DFT results

- Sr3Lu4O9 in R-3: r²SCAN+rVV10 cell volume per atom 15.2 Å^3/atom
- MnHf7O16 in P1: r²SCAN0 cell volume per atom 11.2 Å^3/atom
- Cu3Th in #63: DFT-r2SCAN cell volume per atom 16.9 Å^3/atom
- BiAlTeO6 in P312: DFT-HSE06 cell volume per atom 12.4 Å^3/atom
- ScHo2SiSe2 in #71: DFT-r2SCAN cell volume per atom 22.9 Å^3/atom
- Cd31TiSe32 in Pm-3m: DFT-r2SCAN cell volume per atom 22.9 Å^3/atom
- Be4CdTe5 in #82: r²SCAN+rVV10 cell volume per atom 24.4 Å^3/atom
- BiCu2Mg28AlO32 in Cmmm: r²SCANh cell volume per atom 9.6 Å^3/atom
- Pd3Mn2 in #12: DFT-r2SCAN cell volume per atom 14.9 Å^3/atom
- PtCa2N2 in #71: DFT-r2SCAN cell volume per atom 15.0 Å^3/atom
- As4Se4 in #14: r²SCAN+rVV10 cell volume per atom 26.9 Å^3/atom [experimental value: volume = 26.63 Å³/atom (diffraction)]
- ZnPtSr2 in #160: r²SCAN+rVV10 cell volume per atom 32.5 Å^3/atom
- AuBa8Sb5 in #82: r²SCAN+rVV10 cell volume per atom 40.2 Å^3/atom
- Pb2Ca2TlTe5 in #139: DFT-r2SCAN cell volume per atom 33.8 Å^3/atom
- Ga2Zn3Cu4 in #123: DFT-r2SCAN cell volume per atom 13.4 Å^3/atom
- Ir7PtN16 in #1: DFT-r2SCAN cell volume per atom 9.2 Å^3/atom
- BiIn3S6 in P21/m: r²SCAN+rVV10 cell volume per atom 23.1 Å^3/atom
- Zn2PdTi3 in #123: r²SCAN+rVV10 cell volume per atom 15.3 Å^3/atom
- NiBaGe in #62: DFT (LDA) cell volume per atom 23.2 Å^3/atom [experimental value: volume = 25.03 Å³/atom (293 K, diffraction)]
- L12 Al3Gd: DFT-r2SCAN cell volume per atom 19.3 Å^3/atom
- Sn3Ba2O8 in #12: HSEsol cell volume per atom 15.7 Å^3/atom
- MgCd7Ga8P8S8 in P1: r²SCANh cell volume per atom 22.3 Å^3/atom
- Be3As2 in #206, non-spin-polarized: r²SCAN+rVV10 cell volume per atom 14.8 Å^3/atom
- Bi4Te5S in R-3m: HSE06+D3 cell volume per atom 30.9 Å^3/atom